Computed values

calcium nitride hydride (P-3m1), +1.5% [11-20]/[1-100] shear strain by PW91 -> calculated smallest direct gap 1.848 eV
PZT 50/50 (P4mm) by GGA-PBE (remark: doubtful: it includes the strain energy of another functional's geometry) -> formation energy -2.38 eV/atom
In3PAs2 (Pmm2), biaxial ε_∥ = -2%, (001) plane by r²SCAN+D3(BJ) -> calculated band gap 0.37 eV [lab value: unstrained In3PAs2 (alloy, F-43m): band gap = 0.7 eV (0 K, transmission edge and photoluminescence)]
copper(II) selenide (P4/nmm), +1.6% [110] uniaxial strain by PBE+D3(BJ) (remark: without LO-TO splitting) -> highest zone-center phonon 237 cm-1 [lab value: unstrained CuSe (hexagonal CuSe, P63/mmc): highest zone-centre phonon = 262 cm⁻¹ (powder, micro-Raman spectroscopy)]